At the r²SCAN level, C5 Hf1 Zr5 (C2/m, No. 12) shows a heat of formation of -0.9 eV per atom.

At the r²SCAN level, BaAg2GeAs (I4mm) shows a heat of formation of -0.5 eV per atom.

At the r²SCAN+rVV10 level, Sb2 Sn1 Te4 (R3̄m, No. 166) shows a heat of formation of -0.2 eV per atom. Experiment gives Sb2 Sn1 Te4 (R-3m) a formation enthalpy of -143.6 kJ/mol (powder, 298 K, EMF of concentration cells).

According to r²SCAN+rVV10, Ga1 Ge1 Se5 Sr2 (Cmc2₁, No. 36) has a heat of formation of -1.3 eV per atom.